Task: estimate the DFT-PBEsol result for Fe2NF [R-3m].
Answer: net magnetization 0.72 μB/atom

Q: What does DFT-r2SCAN give for cubic perovskite barium ruthenate?
A: The net magnetization is 0.46 μB/atom.
Experiment gives it a saturation moment per atom of 0.16 μB (3C cubic perovskite).

Q: What does DFT-r2SCAN give for V8Cr2O15F5 [Amm2]?
A: The net magnetization is 0.57 μB/atom.

Task: estimate the WC result for a two-dimensional (2D) nanosheet of chromium sulfide bromide (CrSBr) (-2.4% uniaxial strain in its plane, at right angles to a shortest lattice vector).
Answer: net magnetization 1.00 μB/atom

Q: What does PBE+U give for BaSr2Mn2O6 [I4/mmm]?
A: The net magnetization is 0.73 μB/atom.

Task: estimate the DFT-PBEsol result for VNbO4 (vanadium niobium oxide) [Imm2].
Answer: net magnetization 0.33 μB/atom

Q: What does DFT-PBEsol give for Fe2CoPd intermetallic [P4/mmm]?
A: The net magnetization is 1.93 μB/atom.

Task: estimate the DFT-PBEsol result for Mn4N [Pm-3m] (-1.2% biaxial strain in the (111) plane).
Answer: net magnetization 0.32 μB/atom
Measurements on unstrained Mn4N (Pm-3m) find a saturation moment per atom of 0.234 μB (4.2 K, ferromagnetic component, neutron diffraction).

Task: estimate the PBEsol+SOC result for Ni2AgAl [Fm-3m] (on the lattice of Ni2GaAl).
Answer: net magnetization 0.00 μB/atom

Q: What does DFT-PBEsol give for PtFeNi6 [Fm-3m]?
A: The net magnetization is 0.86 μB/atom.

Task: estimate the PW91 result for Bi2FeAlO6 (bismuth iron aluminum oxide) [P4/mmm] (remark: doubtful).
Answer: net magnetization 0.25 μB/atom

Q: What does DFT-PBEsol give for VAl3O6 [R3] (-3% biaxial strain in the (0001) plane, other dimensions held)?
A: The net magnetization is 0.20 μB/atom.

Q: What does DFT-PBE give for L12 MnNi3 [Pm-3m]?
A: The net magnetization is 1.19 μB/atom.
Measurements on MnNi3 (Pm-3m) find a saturation moment per atom of 1.1 μB (Cu3Au type, 0 K, ordered state).

Task: estimate the PBE+U result for CaFe2Si2O8 [P-3c1].
Answer: net magnetization 0.00 μB/atom

Q: What does WC give for MnPtPdNi intermetallic [Pmmm] (on the lattice of MnCoPdNi)?
A: The net magnetization is 1.10 μB/atom.

Q: What does DFT (LDA) give for KCrF3 [Pm-3m] (at 8 GPa)?
A: The net magnetization is 0.80 μB/atom.

Q: What does DFT-HSE06 give for BaMnSb2 (barium manganese antimonide) [I4/mmm] (at 2 GPa)?
A: The net magnetization is 0.00 μB/atom.

Q: What does DFT-PBEsol give for Ba2Zr2Co3O8 (barium zirconium cobalt oxide) [I4/mmm]?
A: The net magnetization is 0.20 μB/atom.

Q: What does DFT-PBE give for L12 PdNi3 [Pm-3m]?
A: The net magnetization is 0.60 μB/atom.
Experimentally, Ni0.75Pd0.25 (alloy, Fm-3m) has a saturation moment per atom of 0.59 μB.

Q: What does AM05 give for CoNi4Cu5 intermetallic [P-6m2] (+3% biaxial strain in the (0001) plane, other dimensions held)?
A: The net magnetization is 0.19 μB/atom.

Task: estimate the DFT-PBE result for a two-dimensional (2D) nanosheet of CdNiTiTe4 (cadmium nickel titanium telluride) (+0.5% biaxial strain in its plane).
Answer: net magnetization 0.04 μB/atom

Task: estimate the DFT-PBE result for InMnO3 (indium manganese oxide) [Pnma].
Answer: net magnetization 0.80 μB/atom

Q: What does PBE+U give for EuMnSi2O6 [C2/c]?
A: The net magnetization is 0.00 μB/atom.

Task: estimate the RPBE result for VOS [Pmn2_1].
Answer: net magnetization 0.28 μB/atom

Task: estimate the DFT-PBE result for Ba2MgIrO6 [Fm-3m] (at 10 GPa) (remark: not the ground state; doubtful: the run may have ended in a false, metastable or unconverged electronic or spin state).
Answer: net magnetization 0.00 μB/atom

Q: What does PBE+D3(BJ) give for NbVS4 (niobium vanadium sulfide) [P-6m2]?
A: The net magnetization is 0.16 μB/atom.

Task: estimate the DFT-r2SCAN result for FeMnSSe [R3m] (on the lattice of MgMnSSe).
Answer: net magnetization 2.18 μB/atom

Task: estimate the DFT-r2SCAN result for CsLiCoF4 (cesium lithium cobalt fluoride) [P2_1/c].
Answer: net magnetization 0.43 μB/atom

Task: estimate the PBE+D3(BJ) result for Nb3VS8 (niobium vanadium sulfide) [Pmm2].
Answer: net magnetization 0.15 μB/atom

Q: What does DFT (LDA) give for NiFe intermetallic [C2/m]?
A: The net magnetization is 1.63 μB/atom.
In the lab, Fe0.5Ni0.5 (alloy, Fm-3m) shows a saturation moment per atom of 1.69 μB (experimental value quoted from Swartzendruber et al.).

Task: estimate the RPBE result for Mn3Ru3In2C2 (manganese ruthenium indium carbide) [P4mm].
Answer: net magnetization 0.71 μB/atom

Q: What does LDA+U give for MnSnCl6 (manganese tin chloride) [R3]?
A: The net magnetization is 0.62 μB/atom.